Computed values

AM05 run on B3 aluminium arsenide, (110) plane strained biaxially by -4.5%, remaining dimensions unchanged finished: theoretical smallest direct gap = 2.358 eV [measured: unstrained AlAs (zinc blende, F-43m): smallest direct gap = 3.03 eV (300 K)]
HSE06 run on InAl2F9 (P4/mmm), at 6 GPa finished: theoretical smallest direct gap = 8.242 eV
optB88-vdW+U run on PbZnI4 (P3m1), on the lattice of PbCdI4 finished: theoretical smallest direct gap = 1.712 eV
GW (G₀W₀@PBE) run on HfTiO4 (P-4m2) finished: theoretical smallest direct gap = 3.951 eV
HSEsol run on SnSSe, sheet finished: theoretical smallest direct gap = 2.054 eV
WC run on MgZnO2 (P3m1) finished: theoretical smallest direct gap = 1.755 eV [measured: MgZnO2 (alloy, P63mc): band gap = 4.5 eV (film)]
HSE06 run on SiHfO4 (Cmmm) finished: theoretical smallest direct gap = 3.562 eV
r2SCAN run on GaAl2P2As (Cm), (001) plane strained biaxially by +3%, remaining dimensions unchanged finished: theoretical smallest direct gap = 1.635 eV